{"compound": "HgWO₄", "space_group": "C2/c, No. 15", "method": "r²SCAN+rVV10", "volume per atom [Å^3/atom]": 13.3, "observed": "volume = 13.47 Å³/atom (295 K, diffraction)"}
{"compound": "(101)-oriented BaThRu₄B₄ surface", "space_group": "F222, No. 22", "method": "r²SCAN", "surface formation energy [J/m2]": 1.45}
{"compound": "GaInSb₂ system at a strain level of −0.8 percent", "method": "GGA-PBEsol", "mixing energy relative to the binary end members [meV/atom]": 15.6}
{"compound": "layer of sphalerite-structure Ga₃InN₄ 20 micrometres thick containing 2 × 10¹⁵ dopants per cubic centimetre", "method": "GGA-PBEsol", "mixing energy relative to the binary end members [meV/atom]": 49.4}
{"compound": "L1_2-Cu₃Au (Au richness = 1)", "method": "VASP (PBEsol)", "Φ_avg [eV]": 5.00, "facet-to-facet variation in work function [meV]": 37, "mean surface stress τ [N/m]": -0.916}
{"compound": "Cu₃Sb₄Se₈", "space_group": "Pm, No. 6", "method": "GGA-PBE", "formation energy [eV per atom]": -0.20}
{"compound": "ZnGe₄AsF", "space_group": "Pmma, No. 51", "method": "r²SCAN", "volume per atom [Å^3/atom]": 20.9}
{"compound": "GaInAs2 at +2% strain", "method": "VASP (HSE06, coarse mesh)", "bimolecular radiative recombination coefficient B [10⁻¹⁰ cm³/s]": 0.411, "log10(direct Auger coefficient C_p) [cm⁶/s]": -27.69, "min(E_X, E_L) − E_Γ [eV]": 0.652}
{"compound": "(0001)-oriented Cs₂PbB₆O₁₂ surface", "space_group": "R3̄, No. 148", "method": "r²SCAN+rVV10", "surface formation energy [J/m2]": 0.25}
{"compound": "Sr₂ZnGe₂OS₆", "space_group": "P4̄2₁m, No. 113", "method": "r²SCAN", "formation energy [eV per atom]": -1.45}
{"compound": "BaSc2Cu3", "space_group": "I4/mmm", "method": "r²SCAN", "theoretical density [g cm⁻³]": 4.50, "ΔE vs. competing phases [meV/atom]": 170, "atomization energy per atom [eV per atom]": 3.67, "D(E_F) [per eV per atom]": 0.90}
{"compound": "BaIrP", "space_group": "P213", "method": "r²SCAN+rVV10", "net magnetic moment μ [Bohr magnetons per atom]": 0.00}
{"compound": "TmMg2", "space_group": "P4/nmm", "method": "r²SCAN", "remark": "4f moments left out; the magnetic order is undecided", "net magnetic moment μ [Bohr magnetons per atom]": 0.12}
{"compound": "BaWS₄", "space_group": "I4̄, No. 82", "method": "G0W0 from r²SCAN", "calculated QP gap at the G0W0 level [eV]": 2.78}
{"compound": "(001)-oriented LaOsSi surface", "space_group": "P4/nmm, No. 129", "method": "RPBE", "ΔE_O (RPBE) [eV]": -1.62}
{"compound": "Σ7(213̄0) GB in Ru with co-segregated B and Hf", "method": "Our DFT code (PBE)", "interfacial separation energy [J/m2]": 4.93, "mean solute segregation energy [eV per solute]": -1.85, "embrittling energy [eV per solute]": 0.034}
{"compound": "GdBeB", "space_group": "P-6m2", "method": "r²SCAN", "theoretical density [g cm⁻³]": 6.75, "ΔE vs. competing phases [meV/atom]": 158, "atomization energy per atom [eV per atom]": 4.86, "D(E_F) [per eV per atom]": 0.40}
{"compound": "Cs₂BaMg₂(CO₃)₄", "space_group": "P3̄m1, No. 164", "method": "HSE06+D3", "formation energy [eV per atom]": -2.12}
{"compound": "Tl2BeSe2", "space_group": "Ibam", "method": "HSE06+D3", "calculated smallest direct gap [eV]": 1.41, "theoretical density [g cm⁻³]": 7.64, "ΔE vs. competing phases [meV/atom]": 83}
{"compound": "InMoN2", "space_group": "P-6m2", "method": "r²SCAN", "formation energy [eV per atom]": -0.25}
{"compound": "fluoroperovskite CsCaF₃", "method": "HSE", "calculated smallest direct gap [eV]": 9.24}
{"compound": "(110)-oriented TiSn₂O₄ surface", "space_group": "P4₂/mbc, No. 135", "method": "r²SCAN", "surface formation energy [J/m2]": 0.27}
{"compound": "(110)-oriented tetragonal perovskite PbTiO₃ surface", "method": "band alignment in G0W0 (on r²SCAN's bands)", "ionization energy (G0W0) [eV]": 6.59, "G0W0 electron affinity [eV]": 3.24, "observed": "PbTiO3 (P4mm): ionisation energy = 6.9 eV (valence band maximum relative to vacuum)"}
{"compound": "(100)-oriented MgInF₃ surface", "space_group": "Pm3̄m, No. 221", "method": "r²SCAN+rVV10", "ionization potential (IP) [eV]": 5.50}